DFT results

Calculations on the (110) surface of BeGeSb2 (I-42d) (8.2 Å film) with HSE06 (remark: doubtful: it includes the strain energy of another functional's geometry) yield a surface energy of 0.76 J/m2.
With r2SCAN, we obtain for a neutral In vacancy in Au9CuIn2 (P4/mmm) (24-atom cell, from the pure elements) a formation energy of 0.70 eV.
Calculations on a neutral vacant Pt site (VPt) in orthorhombic Y<sub>5</sub>Rh<sub>2</sub>Pt (Fmmm) (32-atom cell, from the pure elements) with OFR2 (remark: doubtful: it includes the strain energy of another functional's geometry) yield a formation energy of 3.47 eV.
With PBEsol, we obtain for a neutral vacant W site (VW) (site 1 of 3) in rhombohedral W<sub>7</sub>Mo (R-3m) (32-atom cell) a density of states within about 0.4 eV of the Fermi level of 0.490 states/eV per atom.
Calculations on the (0001) surface of Pt2Cu (P63/mmc) (13.2 Å film) with PBEsol yield a work function of 5.78 eV.
Calculations on orthorhombic MgInBr<sub>3</sub> (Pnma) with r2SCAN yield a lattice constant a of 9.635 Å, a lattice constant b of 3.955 Å and a lattice constant c of 15.50 Å. In the lab, it shows a = 9.44, b = 3.954, c = 15.374 Å (diffraction, on the paper's own axes).
Calculations on Ca on the Tl site (CaTl) in monoclinic Tl<sub>2</sub>PdHg<sub>2</sub>Cl<sub>8</sub> (C2/m) (1 in 4) with r2SCAN yield a net spin moment of the cell of 0.998 μB.
Calculations on In substituting for Si in Hf2TiSiO8 (I-4m2) (1 in 4) with r2SCAN+D3(BJ)-ATM yield a substitution energy of 7.95 eV.
Calculations on a neutral vacant Se site (VSe) (3-fold site) in a sheet of Mg<sub>2</sub>Al<sub>2</sub>S<sub>2</sub>Se<sub>3</sub> (36-atom cell) with HSE06 yield an electron affinity of 4.29 eV.
With optB88-vdW, we obtain for La on the Zr site (LaZr) in cubic perovskite BaZrO<sub>3</sub> (1 in 8) (remark: doubtful: it includes the strain energy of another functional's geometry) a substitution energy of 4.40 eV.
With r2SCAN, we obtain for the (100) surface of TlInSe (C2/m) (21.6 Å film) a calculated band gap of 0.00 eV.
With r2SCAN, we obtain for Ga on the Cu site (GaCu) in tetragonal MnPtCu<sub>2</sub> (I4/mmm) (10% Ga) a density of states within about 0.4 eV of the Fermi level of 0.322 states/eV per atom, a spin polarisation near the Fermi level of -15.46 %, a net spin moment of the cell of 21.3 μB and a largest spin moment on one atom of 4.059 μB.
With PBEsol, we obtain for the (11-20) surface plane of rhombohedral MgPb<sub>3</sub>S<sub>4</sub> (R-3m) (4.0 Å film) a calculated band gap of 2.35 eV.
Calculations on trigonal Ti<sub>2</sub>N (P-31m) with MACE-MPA-0 (machine-learned potential) yield a formation energy of -1.35 eV/atom. Measurements on Ti2N (P42/mnm) find a formation enthalpy of -397.4 kJ/mol (handbook value quoted as experimental).
Calculations on tetragonal MnAu<sub>5</sub>Al (P4/mmm) with LDA yield a density of states within about 0.4 eV of the Fermi level of 0.444 states/eV per atom, a spin polarisation near the Fermi level of -26.32 % and a largest spin moment on one atom of 4.075 μB.
Calculations on Nb on the Pb site (NbPb) (6-fold site) in minium (Pb<sub>3</sub>O<sub>4</sub>) (1 in 12) with MS1 (remark: doubtful) yield a net spin moment of the cell of 0.500 μB and a largest spin moment on one atom of 0.126 μB.
With r2SCAN, we obtain for YAgS2 (P-421m) a lattice constant a of 6.541 Å, a lattice constant c of 4.092 Å, a density of 4.949 g/cm³, a mean distance to the nearest neighbour of 2.635 Å and a mean distance from S to its 5 nearest neighbours of 2.697 Å.
With TM, we obtain for rhombohedral KRuO<sub>3</sub> (R-3m) (remark: doubtful: it includes the strain energy of another functional's geometry) a formation energy of -1.25 eV/atom.
With HSE06, we obtain for Zr on the Hf site (ZrHf) in trigonal HfNb<sub>5</sub>C<sub>3</sub>N<sub>3</sub> (P3m1) (1 in 4) a substitution energy of 0.07 eV.
Calculations on a neutral W vacancy (site 2 of 2) in W2TiVO8 (Pmm2) (24-atom cell) with PBEsol yield a density of states within about 0.4 eV of the Fermi level of 0.288 states/eV per atom, a spin polarisation near the Fermi level of 20.18 %, a net spin moment of the cell of 2.749 μB and a largest spin moment on one atom of 0.653 μB.
Calculations on Cl on the S site (ClS) in tetragonal CaCu<sub>2</sub>GeS<sub>4</sub> (I-42m) (1 in 16) with r2SCAN yield a substitution energy of 0.50 eV.
Calculations on a neutral vacant Zr site (VZr) (site 1 of 5) in tetragonal HfZr<sub>12</sub>Al<sub>3</sub> (P4/mmm) (32-atom cell, from the pure elements) with MACE-MPA-0 (machine-learned potential) yield a formation energy of 2.57 eV.
Calculations on trigonal Ca<sub>2</sub>PbBr<sub>6</sub> (P-31m) with HSE06 yield a formation energy of -1.86 eV/atom.
Calculations on monoclinic Fe<sub>2</sub>Co<sub>3</sub>Pt<sub>4</sub> (C2/m) with r2SCAN yield a formation energy of -0.23 eV/atom.